{"compound": "ordered AlP0.5As0.5", "space_group": "P3m1, No. 156", "system": "(11-20) in-plane biaxial strain of +2.4%", "method": "PBEsol", "computed VBM–CBM gap [eV]": 1.3}
{"compound": "rock-salt CaS", "space_group": "Fm-3m, No. 225", "method": "LDA (VWN)", "computed VBM–CBM gap [eV]": 2.1, "expt.": "band gap 4.41 eV"}
{"compound": "NaYO2", "space_group": "R-3m", "method": "PET-OMAD-S (machine-learned potential)", "bulk modulus B_0 [GPa]": 85}
{"compound": "cubic BAs", "system": "under uniaxial strain of -0.75% in the [110] direction", "method": "PET-MAD-S 1.6 (machine-learned potential)", "average volume per atom [Å^3/atom]": 14, "expt.": "unstrained BAs (F-43m): volume 13.63 Å³/atom (diffraction)"}
{"compound": "zinc-blende GaP", "space_group": "F-43m", "system": "at 1 GPa", "method": "PET-MAD-S 1.6 (machine-learned potential)", "average volume per atom [Å^3/atom]": 20, "expt.": "GaP (F-43m) at ambient pressure: volume 20.24 Å³/atom (diffraction)"}
{"compound": "antiperovskite CdCNi3", "space_group": "Pm-3m", "method": "PBE", "electronic DOS in a window of about ±0.2 eV centered on the Fermi energy [states/eV per atom]": 0.834}
{"compound": "ZnSe", "space_group": "Fm-3m", "method": "PW91", "E_form [eV atom⁻¹]": -0.4, "expt.": "ZnSe (F-43m): formation enthalpy -163 kJ/mol (298 K)"}
{"compound": "NbRuPtIr", "space_group": "P4mm, No. 99", "method": "PET-MAD-S 1.6 (machine-learned potential)", "bulk modulus B_0 [GPa]": 239}